Simulation summary

triclinic CuMnO2 (P-1), -2% axial strain in the [100] direction by PBEsol+DMFT → largest lasting moment of a d shell in the paramagnet 3.903 μB, largest instantaneous moment of a d shell 3.981 μB
triclinic Si3Ge5O16 (P1), under an applied pressure of 6 GPa by r²SCAN → longest distance from Si to its first shell of neighbours 1.632 Å, change in volume -6.755 %
monoclinic BaAu2BiSb (P2_1/m) by PET-OMat-S (machine-learned potential) → shear modulus (Hill average) 15.67 GPa, Young's modulus (Hill average) 42.89 GPa, Poisson's ratio (Hill average) 0.369, longitudinal speed of sound in a polycrystal 2.738 km/s, transverse speed of sound in a polycrystal 1.249 km/s, elastic Debye temperature 137.2 K
rhombohedral Ru3NiSi4 (R3) by SevenNet-0 (machine-learned potential) → elastic constant C44 27.59 GPa, Poisson's ratio (Hill average) 0.402, longitudinal speed of sound in a polycrystal 5.662 km/s, transverse speed of sound in a polycrystal 2.295 km/s, elastic Debye temperature 331.2 K
tetragonal Hf2O (P4_2/mnm) by r²SCAN → density of states within about 0.2 eV of the Fermi level 0.393 states/eV per atom
tetragonal HfRhIn5 (P4/mmm) by MACE-MPA-0 (machine-learned potential) → bulk modulus 80 GPa
monoclinic Cu4Sb4Se3STe4 (Pm) by HSE06+D3(BJ) → calculated smallest direct gap 0.885 eV
AgSnBi (Fddd), on the lattice of AuSnBi by PBEsol → density of states within about 0.4 eV of the Fermi level 0.414 states/eV per atom
orthorhombic carbon disulphide (Cmce), under an applied pressure of 3 GPa by rVV10 → calculated smallest direct gap 2.139 eV
cubic HfFeCo4 (F-43m) by PBEsol → lattice constant a 6.625 Å, density 10.74 g/cm³, mean distance to the nearest neighbour 2.470 Å
triclinic C12H4N2S2 (P-1) by HSE06+D3 → calculated smallest direct gap 1.322 eV
monoclinic C4H16Cl4FeN2 (P2_1/c), under an applied pressure of 1.5 GPa by LDA+U → largest spin moment on one atom 3.604 μB
MgBiF6 (R-3m), at 8 GPa by r²SCAN (remark: doubtful) → lattice constant c 7.593 Å
trigonal Rh4NiCu5 (P3m1), (0001) plane strained biaxially by +1%, remaining dimensions unchanged by HSE06 → calculated band gap 0.00 eV
monoclinic Na2MgZrSeS3 (Pm) by PET-MAD-S 1.6 (machine-learned potential) (remark: without LO-TO splitting) → top optical phonon 324 cm⁻¹
epsilon-bismuth(III) oxide (Pccn) by r²SCAN → hole mass (harmonic mean over directions) 0.859 m_e
tetragonal TaTi3P2 (I4mm) by MS-PBEl (remark: doubtful: the average over energy may be far from the value at the Fermi level itself, and can even change the other way) → density of states within about 0.2 eV of the Fermi level 0.538 states/eV per atom
triclinic Fe3As2O8 (P-1), +2% equibiaxial strain in (001) by PBEsol+DMFT → calculated band gap 2.48 eV
tetragonal MgAu5Sn (P4/mmm) by r²SCAN → bulk modulus 105 GPa
tetragonal Na4UO5 (I4/m) by SOGGA11 (remark: doubtful) → hole mass (harmonic mean over directions) 5.098 m_e
trigonal Al2P2SnO8 (P-3) by BEEF-vdW → energy of formation -1.81 eV per atom
monoclinic Sr2WTiO6 (C2/m) by LDA → energy of formation -3.23 eV per atom
InGaAl3P5 (R3m), +1.2% biaxial strain in the (0001) plane by r²SCAN → lattice constant a 3.971 Å, lattice constant c 47.93 Å, density 3.200 g/cm³, mean distance to the nearest neighbour 2.384 Å, shortest distance from P to its first shell of neighbours 2.351 Å, longest distance from P to its first shell of neighbours 2.548 Å
orthorhombic YCuO3 (Pbcm) by r2SCANh (remark: doubtful: the result may have an error that comes from the set-up or the analysis) → onset of strong absorption (10 per μm) 2.562 eV, reflectance at 589 nm 23.64 %, refractive index at 589 nm 2.892, refractive index at 193 nm 1.645, extinction coefficient at 193 nm 0.510
NbTiSe4 (Cmmm) by PBEsol → density of states within about 0.2 eV of the Fermi level 0.532 states/eV per atom
monoclinic Hf2Se3 (C2/m) by LDA → volume 21.0 Å³ per atom
hexagonal NbMoN2 (P-6m2) by PET-OMat-S (machine-learned potential) → shear modulus (Hill average) 177.9 GPa, Young's modulus (Hill average) 452.1 GPa, elastic constant C11 546.8 GPa, elastic constant C12 187.4 GPa, elastic constant C13 211.7 GPa, elastic constant C33 653.1 GPa
Cd2SnGeS6 (R3) by r2SCAN+D3(BJ) → calculated smallest direct gap 0.958 eV
CrTi2NbN4 (Cm), spins 120° spiral by r²SCAN → calculated band gap 0.00 eV
cubic Rh4Ni3PtGe4 (P-43m), under an applied pressure of 9 GPa by OFR2 → density of states within about 0.4 eV of the Fermi level 0.434 states/eV per atom
rock-salt indium(III) phosphide (Fm-3m), +2.4% axial strain in the [110] direction by r²SCAN → density 5.773 g/cm³, mean distance to the nearest neighbour 2.737 Å, shortest distance from In to its first shell of neighbours 2.737 Å, longest distance from In to its first shell of neighbours 2.768 Å, mean transverse strain -0.630 % [measured: unstrained InP (zincblende, F-43m): density 4.78 g/cm³]
cubic Laves phase YCo2 (Fd-3m) by r²SCAN → volume 15.4 Å³ per atom [measured: volume 15.65 Å³/atom (diffraction)]